Simulation summary

ordered Cd₀.₅Hg₀.₅S₀.₅Se₀.₅ (P222), (2+2) SL by PET-MAD-S 1.6 (machine-learned potential) -> heat of formation -0.51 eV atom⁻¹
Sn2Ge2SeSTe2 (Pm), 1 + 1 superlattice by rev-vdW-DF2 -> mean nearest-neighbour (NN) distance of selenium for a coordination number of 3 2.698 Å, mean nearest-neighbour (NN) distance of sulfur for a coordination number of 3 2.579 Å
RhGe (Pnma) by PBEsol -> volume 14.8 A^3/atom; vs observed: volume = 15.01 Å³/atom (diffraction)
ordered Al₀.₅Ga₀.₅P₀.₂₅As₀.₅Sb₀.₂₅ (Amm2), (1+1) SL by PBE -> mean nearest-neighbour (NN) distance of aluminum for a coordination number of 4 2.514 Å